Calculated properties

At the DFT (PBE) level, trigonal Ga5AlP6 (P3m1) shows a volume of 20.8 A^3/atom. At the PET-OMat-S (machine-learned potential) level, C (Fd-3m) (+1% biaxial strain in the (111) plane) shows a lowest Γ-point phonon frequency excluding acoustic modes (imaginary reported as negative) of 1217 1/cm. According to rVV10, trigonal WZrSe2Te2 (P3m1) has a volume of 26.2 A^3/atom. Experimentally, CdO (Fm-3m) has a bulk modulus of 148 GPa (monteponite, isothermal). According to DFT (PBEsol), cubic CdO (Fm-3m) has a K0 of 146 GPa. At the SevenNet-0 (machine-learned potential) level, tetragonal Mn2Co3Ni3 (P4mm) shows a volume of 11.2 A^3/atom. When TiO2 (P42/mnm) is measured, the volume is 10.41 Å³/atom (diffraction). According to PET-OMAD-S (machine-learned potential), fluorite TiO2 has a volume of 9.1 A^3/atom. According to PET-MAD-S 1.6 (machine-learned potential), trigonal In2AuCl3 (P-3m1) has a ΔHf of -0.56 eV/atom. According to DFT (PBE), Zr2O3S (Pmm2) has a ΔHf of -2.82 eV/atom.